DFT results

Crystal  Space group  measured  Method  Calculated bandgap energy [eV]
CoThC₂  Amm2, orthorhombic  band gap 0 eV (a metal, no gap)  r²SCAN  0.00